We ran r²SCAN on hexagonal MoSe4Ta [P-6m2] (+3% biaxial strain in the (0001) plane) and found that its calculated band gap is 0.00 eV.

When O2Zr (phase not stated) is measured, the band gap is 5.8 eV (gate oxide). We ran PBE0@PBE on rutile-type O2Zr [P4_2/mnm] and found that its calculated band gap is 6.34 eV.

We ran GLLB-SC on rhombohedral MoSTe [R3m] (+2.4% biaxial strain in the (0001) plane) and found that its calculated band gap is 0.46 eV.

When orthorhombic O4SiTi [Cmmm] (-2.25% biaxial strain in the (010) plane, other dimensions held) is calculated with GLLB-SC, the calculated band gap is 2.99 eV.

We ran GFN1-xTB (tight binding) on trigonal C4Si3Sn [P3m1] (+3% biaxial strain in the (0001) plane, other dimensions held) and found that its calculated band gap is 2.01 eV.

When trigonal Ag2AuCl3 [P-3m1] is calculated with PBE (remark: doubtful: so small a gap may close between the k-points), the calculated band gap is 0.04 eV.

We ran optB86b-vdW on HgZnSTe [R3m] and found that its calculated band gap is 0.00 eV.

When tetragonal GeN8Si5 [I-4] (+3% biaxial strain in the (110) plane) is calculated with HSE06@PBE, the calculated band gap is 4.41 eV.

When tetragonal AlBN2 [P-4m2] (+3.6% shear strain between [100] and [001]) is calculated with HSE06, the calculated band gap is 4.37 eV.

We ran LDA on rhombohedral BiBrCd2 [R-3m] (at 2 GPa) and found that its calculated band gap is 0.00 eV.

When monoclinic Ge3NiPt7Si5 [Pm] (-1.2% biaxial strain in the (001) plane) is calculated with PBE, the calculated band gap is 0.00 eV.

When tetragonal NiRhRu [I4mm] is calculated with WC, the calculated band gap is 0.00 eV.

We ran HSE06@PBE on orthorhombic O3PdSr2 [Immm] (+1.5% biaxial strain in the (100) plane, other dimensions held) and found that its calculated band gap is 1.83 eV.

Experimentally, unstrained CSi (β (cubic, diamond-type), F-43m) has a band gap of 2.2 eV. When zincblende CSi (+3% biaxial strain in the (111) plane, other dimensions held) is calculated with HSE06, the calculated band gap is 2.12 eV.

We ran PBE0 on trigonal C2HfSi [P3m1] and found that its calculated band gap is 2.16 eV.

When L12 Rh3V (+1.6% uniaxial strain along [001]) is calculated with PBEsol, the calculated band gap is 0.00 eV.

In the lab, BaZr0.5Sn0.5O3 (alloy, Pm-3m) shows a band gap of 4.2 eV (UV-vis diffuse reflectance at room temperature). When tetragonal Ba2O6SnZr [P4/mmm] is calculated with PBE, the calculated band gap is 2.89 eV.

When ZrVN2 [P4/mmm] is calculated with LDA, the calculated band gap is 0.00 eV.

We ran r²SCAN on monoclinic In2N4ScY [Cm] (+4.5% shear strain between [001] and [010]) and found that its calculated band gap is 1.57 eV.

When hexagonal S4SnTi [P-6m2] is calculated with HSE03, the calculated band gap is 0.55 eV.

When hexagonal STi [P6_3/mmc] (+3% uniaxial strain along [11-20], other dimensions held) is calculated with PBE, the calculated band gap is 0.00 eV.

When monoclinic PtS4V [P2/m] (at 0.5 GPa) is calculated with PBE+D3(BJ), the calculated band gap is 0.00 eV.

Measurements on SnS1.25Se0.75 (alloy, P-3m1) find an optical gap of 1.71 eV (300 K, piezoreflectance). When monoclinic S5Se3Sn4 [Cm] is calculated with LDA, the calculated band gap is 0.69 eV.

When monoclinic O5SiW [Pm] is calculated with HSE06, the calculated band gap is 4.00 eV.